compound & symmetry & system & theory & remark & VBM depth below vacuum [eV] & measured \\
\hline
H6Na2O6Pt & P-3 & ultrathin sheet, 2L & HISS+SOC & - & 6.47 & - \\
HgZn3STe3 & Amm2 & (010) surface, 8.5 Å film & hybrid DFT (HSE06) & - & 5.70 & - \\
CdCN2 & R-3m & (11-20) surface, 15.9 Å film & DFT (PBEsol) & - & 4.93 & - \\
AuPSr(11-20) & P-6m2 & 8.6 Å thick layer & DFT (LDA) & - & 3.41 & - \\
MoS3SeW & C2/m & ultrathin sheet, 1-layer slab & DFT (LDA) & doubtful & 5.84 & - \\
tetragonal Cl3CsSr(100) & - & 11.6 Å thick layer & DFT (r2SCAN) & - & 7.08 & - \\
O6PbRa2Te(110) & Fm-3m & 12.3 Å thick layer & HISS & - & 5.95 & - \\
Cs2LiSb(010) & Cmcm & 21.8 Å thick layer & HISS & - & 2.74 & - \\
F3Pb(001) & Fm-3m & 13.5 Å thick layer & DFT (r2SCAN) & - & 8.53 & - \\
CsZnAs & C2/m & (010) surface, 6.3 Å film & r2SCAN+SOC & - & 3.65 & - \\
CdZn3Se2Te2 & R3m & (11-20) surface, 10.5 Å film & vdW-DF3-opt1 & - & 5.53 & - \\
Al3As3GaSb(11-20) & P3m1 & 4.1 Å thick layer & hybrid DFT (HSE06) & - & 5.97 & - \\
Ge3N4 & - & (0001) surface slab, approximately 8 Å thick, with Sb on the outermost N sites & DFT (PBEsol) & - & 5.16 & - \\
InSiS3 & P-31m & sheet, 1 layer & HSE12s & - & 6.99 & - \\
Al2As3In2P(11-20) & P3m1 & 4.1 Å thick layer & DFT (PBEsol) & - & 5.61 & - \\
BaZnOS & P3m1 & (11-20) surface, 6.0 Å film & DFT (r2SCAN) & - & 4.56 & - \\
MgPb2S2Se(11-20) & P3m1 & 6.1 Å thick layer & WC & - & 4.68 & - \\
Cs2H2S4Th(110) & P-1 & 6.5 Å thick layer & DFT (PBEsol) & - & 4.78 & - \\
In4SSe3 & - & ultrathin sheet & GAM & doubtful & 6.02 & - \\
GaInS2(001) & C2/c & 11.9 Å thick layer & DFT (LDA) & - & 5.09 & - \\
Ag2Se4Tl2U(010) & C2/m & 6.3 Å thick layer & BEEF-vdW & - & 4.86 & - \\
CsLiO4Se(110) & F-43m & 11.5 Å thick layer & r2SCAN+rVV10 & - & 6.64 & - \\
Br2Hg & P-3m1 & ultrathin sheet, 1-layer slab & HSE06+D3 & - & 7.74 & - \\
BiO8V2Y(100) & I-4m2 & 7.2 Å thick layer & DFT (LDA) & - & 7.56 & - \\
AuH2Li(10-10) & R-3m & 9.1 Å thick layer & mBEEF & - & 4.50 & - \\
Ba2F6Ni(10-10) & P-3m1 & 9.9 Å thick layer & hybrid DFT (HSE06) & - & 6.00 & - \\
TeZn(110) & - & 4.3 Å thick layer & DFT (LDA) & - & 5.43 & ionisation energy 5.76 eV ((110) face) \\
NaO2Tl(101) & I4_1/amd & 12.8 Å thick layer & r2SCAN+rVV10 & - & 4.91 & - \\
Ge2HfO8Sn(100) & Cmmm & 9.7 Å thick layer & r2SCAN+rVV10 & - & 8.07 & - \\
HfS6Zr2 & R-3 & ultrathin sheet, 2L & N12-SX & - & 7.00 & - \\
Br2Zn & - & Zn_Br^0 in a sheet, cell size N_atoms = 36 & DFT (PBEsol) & doubtful & 4.91 & - \\
As4Ga5P(100) & Imm2 & 4.0 Å thick layer & DFT (LDA) & - & 5.52 & - \\